| Formula | Space group | System | Method | Result | observed |
|---|---|---|---|---|---|
| tetragonal cesium barium bismuth oxide (CsBaBiO4) | I4mm, no. 107 | - | r2SCAN | atomic volume 18.6 Å³/atom | - |
| rhombohedral lanthanum thorium oxide (La2ThO5) | R-3m, no. 166 | - | r2SCAN | r2SCAN electronic dielectric constant 4.47 | - |
| cubic cesium thallium actinium iodide (Cs2TlAcI6) | Fm-3m, no. 225 | - | HSEsol | computed minimum direct energy gap 3.76 eV; computed electronic band gap Eg with SOC included 3.40 eV; theoretical density 4.38 g/cm³; energy relative to competing phases 90 meV atom⁻¹ | - |
| triclinic KHSO4 | P1, no. 1 | - | r2SCAN+rVV10 | formation energy from the elements -1.70 eV/atom | KHSO4 (Pbca): formation enthalpy = -1160.6 kJ/mol (298.15 K) |
| trigonal potassium lithium beryllium phosphide (KLi2Be3P3) | P-31m, no. 162 | - | r2SCAN+rVV10 | bulk modulus K 55 GPa | - |
| wurtzite ZnS | P63mc | - | an optimally tuned hybrid (PBE-based) | tuned short-range Fock exchange fraction α 31.7 %; Wannier spread Ω of the orbital used for tuning 1.99 Å² | - |
| cubic potassium chromium vanadium fluoride (K2CrVF6) | Fm-3m, no. 225 | - | r2SCAN | theoretical density 3.46 g/cm³; E_coh per atom 4.48 eV/atom | - |
| RuCuZn2 | Fm-3m | - | r2SCAN | computed energy band gap 0.00 eV | - |
| cubic rubidium neptunium fluoride (RbNpF6) | Fm-3m, no. 225 | - | r2SCAN | theoretical density 3.13 g/cm³; energy relative to competing phases 24 meV atom⁻¹; E_coh per atom 4.81 eV/atom | - |
| triclinic calcium iron tantalum oxide (Ca4Fe3TaO12) | P-1, no. 2 | double counting: following, kelvin: 600 | PBEsol+DMFT at 600 K | proportion of states on the magnetic ions at that gap's poorer edge 6 % | - |
| tetragonal Gd6ZnAl intermetallic | P4/mmm, no. 123 | - | PBE | magnetization M 0.00 μB per atom | - |
| LiSnN | R3m | - | vdW-DF-cx | atomic volume 15.3 Å³/atom | - |
| monoclinic sodium lanthanum vanadium oxide (NaLaVO4) | P21/c, no. 14 | - | r2SCAN+U | theoretical density 4.65 g/cm³; energy relative to competing phases 83 meV atom⁻¹ | - |
| SrIr2 | P63/mmc | - | r2SCAN | magnetization M 0.00 μB per atom | - |
| L12 Ni3Ge | - | - | r2SCAN | theoretical density 9.37 g/cm³; energy relative to competing phases -38 meV atom⁻¹; E_coh per atom 4.70 eV/atom; electronic DOS g(EF) 0.53 per eV per atom | - |
| rhombohedral potassium europium oxide (KEuO2) | R-3m, no. 166 | - | the Hubbard-I limit (on PBEsol, with multiplets scaled to measurement) | charge transfer energy ΔCT from the occupied bands to the 4f shell 3.2 eV; Ln valence from DFT+Hubbard-I 3 | - |
| tetragonal nickel hafnium nitride (NiHfN2) | P4/mmm, no. 123 | - | r2SCAN | atomic volume 10.5 Å³/atom | - |
| CoBO2F | C2 | - | r2SCAN+rVV10 | atomic volume 10.3 Å³/atom | - |
| K2TiP2 | I-42d | - | DD-r2SCANH | offset of the lowest direct gap above the band gap computed with DD-r²SCANH 0.00 eV | - |
| orthorhombic lithium thallium oxide (LiTlO2) | Pmc21, no. 26 | - | r2SCAN | atomic volume 13.5 Å³/atom | - |
| hexagonal LaZnSn intermetallic | P-6m2, no. 187 | compare: structure | LDA against the same structure | ΔE (LDA) relative to the lower-lying structure reported for this attempt 32 meV atom⁻¹ | - |
| orthorhombic lutetium zinc hafnium oxide (Lu2ZnHfO6) | Cmc21, no. 36 | - | r2SCANh | formation energy from the elements -3.41 eV/atom | - |
| orthorhombic LaYO3 | Pnma, no. 62 | temperature: 300 | Boltzmann equation in PET-MAD, on a structure that the potential relaxed and DFT didn't | mean relative phonon linewidth at 300 K (BTE, machine-learning potential) 9.7 % | - |
| CuNbBr6 | P1 | - | r2SCAN+D4 | theoretical density 4.52 g/cm³ | - |
| antifluorite Mg2Sn | - | - | r2SCAN | modulus of elasticity in shear 36 GPa; elastic modulus 87 GPa | shear modulus = 34.2 GPa (single crystal, isotropic average of measured single-crystal elastic constants) |
| orthorhombic lithium copper oxide (Li2CuO2) | Immm, no. 71 | - | PBE | atomic volume 10.1 Å³/atom | volume = 9.80 Å³/atom (diffraction) |
| cubic TiReFeAl intermetallic | F-43m, no. 216 | - | r2SCAN | formation energy from the elements -0.24 eV/atom | - |
| CuMg2Mn3O8 | Cm | - | r2SCAN | formation energy from the elements -2.17 eV/atom | - |
| monoclinic AsO2Cl3 | P21, no. 4 | - | r2SCAN+D4 | theoretical density 2.65 g/cm³; energy relative to competing phases 156 meV atom⁻¹ | - |
| tetragonal Be2(SO4)F2 | I-42d, no. 122 | - | r2SCAN | atomic volume 11.8 Å³/atom | - |
| orthorhombic Ca2Mn2SbAs3 | Imm2, no. 44 | - | r2SCAN+rVV10 | max. atomic moment 3.86 Bohr magnetons; absolute spin polarisation at the Fermi level 0.0 %; ferromagnetic stabilization energy relative to the lowest competing magnetic order -455.7 meV per magnetic atom | - |
| Rb2TlCuF6 | Fm-3m | - | r2SCAN | atomic volume 17.1 Å³/atom | - |